Simulation summary

According to PW91, Ag in Fm-3m has a density of states N(E) averaged over approximately E_F ± 0.4 eV of 0.276 states/eV per atom. According to PW91, an ultrathin sheet of TiSSe in R3m (3 layers) (remark: doubtful: the smearing may have much effect on the result) has an E_vac − E_VBM of 6.14 eV. According to r2SCAN+D3(BJ), Bi2Sb2STe5 in Cm has a calculated width of the largest electronic gap close to E_F of 0.543 eV and a calculated energy gap between occupied and unoccupied states of 0.543 eV. According to PBEsol, the Pb_Al defect in GaAlAsSb in R3m (1 in 7) has a calculated width of the largest electronic gap close to E_F of 0.352 eV and a calculated energy gap between occupied and unoccupied states of 0.000 eV. According to r2SCAN, K(001) surface in Im-3m (10.4 Å film) (remark: doubtful: the k-mesh, or the interpolation on it, may be too coarse) has a density of states N(E) averaged over approximately E_F ± 0.2 eV of 1.025 states/eV per atom. According to PET-MAD-S 1.6+D3(BJ) (machine-learned potential), a sheet of In2SeS in R3m (1 layer) has a ΔH_f of -0.65 eV/atom. At the SevenNet-0 (machine-learned potential) level, Sc3Al2N5 in C2/m shows a lowest optical phonon frequency at Γ (imaginary shown as negative) of -69.87 cm^-1. According to LDA, the Pb_In defect in InSb in I-4m2 (under +1.5% of biaxial strain in the (001) plane, 12.5% Pb) has a calculated energy gap between occupied and unoccupied states of 0.000 eV. According to PBEsol, ScInGa2O6 in R3 has an electron effective mass of 0.28 m0. According to BLYP, the Ga_As^0 defect (next to 4 Al) in GaAl3N2As2 in R3m (32-atom cell) has a density of states N(E) averaged over approximately E_F ± 0.4 eV of 0.142 states/eV per atom. At the HSE06@PBE level, Al2GaPAs2 in Imm2 shows a calculated band gap of 2.11 eV. According to HSE06@PBE, CuPt-ordered Ga2PAs(11-20) surface in R3m (5.9 Å film) has a conduction band minimum below the vacuum level of 4.69 eV. At the PBE+D3 level, KAg3Se2 in C2/m shows a calculated band gap of 0.00 eV. In experiments on KAg3Se2 (C2/m), the optical gap is 1.0 eV (roughly, an indirect gap, at an unstated temperature, by UV–vis spectroscopy). According to PBE, TeSe5 in C2 has a mass per unit volume of 4.910 g/cm³, an average distance from each atom to its closest neighbor of 2.454 Å, an a-axis lattice constant of 12.95 Å, a lattice parameter b of 4.332 Å, a lattice parameter β (conventional cell) of 126.5 deg and an average bond length from Te to its 2 closest atoms of 2.629 Å. At the revPBE+D3(BJ) level, the (010) surface of Ag2Cu3Al5 in C2/m (8.3 Å film) (remark: doubtful: it includes the strain energy of another functional's geometry) shows a γ_surf of 1.92 J/m². At the HSE03 level, alpha-NaS in P-62m shows a calculated width of the largest electronic gap close to E_F of 1.698 eV and a calculated energy gap between occupied and unoccupied states of 1.698 eV. At the PBEsol level, AlN in Fm-3m shows a V/N of 8.3 Å³ per atom. Measurements on AlN (P63mc) find a volume of 10.43 Å³/atom (diffraction). According to PET-MAD-S 1.6 (machine-learned potential), TiTa3C3 in R3m (remark: without LO-TO splitting) has a top zone-centre optical mode of 692 cm^-1. At the r2SCAN level, the (100) surface of MgSb2O6 in P42/mnm (7.1 Å film) shows an average distance from each atom to its closest neighbor of 1.947 Å, a slab thickness between the outermost nuclei of 6.869 Å and a shortest interatomic distance of 1.861 Å. At the PET-OMAD-S (machine-learned potential) level, Nb2CTe(100) surface in Imm2 (4.8 Å film) shows a γ_surf of 1.22 J/m². At the PBEsol level, a neutral Ga vacancy in zinc-blende GaSb in F-43m (32-atom cell, Ga-rich) (remark: doubtful) shows a formation energy E_f of 1.40 eV. According to PET-OMat-S (machine-learned potential), Zn5S2Se2Te(100) surface in I-4m2 (8.1 Å film) has a γ_surf of 0.29 J/m². At the PET-OMat-S (machine-learned potential) level, ScCoSn in Fmmm shows a Voigt–Reuss–Hill shear modulus of 29.48 GPa and an E_VRH of 80.11 GPa. According to rSCAN, the (110) surface of zinc-blende AlP in F-43m (11.6 Å film) has an E_vac − E_VBM of 6.07 eV. According to LDA, an ultrathin sheet of β-GaS in P63/mmc (1 layer) (remark: doubtful: it includes the strain energy of another functional's geometry) has a ΔH_f of -0.69 eV/atom. According to PBE, Cl substituting for O (4-fold site) in M'-YTaO4 in P2/c (1 in 16) has a M_tot per cell of 1 μ_B. At the r2SCAN level, the In_Si defect (site 1 of 2) in HfSnSi2O8 in I-4m2 (25% In) shows an a-axis lattice constant of 6.623 Å, a c of 6.272 Å, an average nearest-neighbor distance at the 4-coordinate dopant site of 1.991 Å and an atomic volume change ΔΩ/Ω_0 of 7.464 %. According to PBEsol+D3(BJ), an ultrathin sheet of LiO4I in I41/a (2 layers) has a conduction band minimum below the vacuum level of 6.16 eV. At the PBEsol level, the Cl_S defect in pyrite CuS2 (1 in 16) shows a substitution energy E_sub of 0.53 eV. According to PBE0@PBE, a sheet of BiSbTe3 in R3m (2 layers) (remark: doubtful) has a conduction band minimum below the vacuum level of 3.94 eV. According to PBE, the Au_Co defect in Co2Ag in P-3m1 (5.56% Au) has an a-axis lattice constant of 2.680 Å, a c of 6.573 Å, an average nearest-neighbor distance at the 12-coordinate dopant site of 2.740 Å and an atomic volume change ΔΩ/Ω_0 of 2.145 %. At the r2SCAN level, LaLuO3 in P21/m (remark: doubtful: it includes the strain energy of another functional's geometry) shows a ΔH_f of -3.76 eV/atom.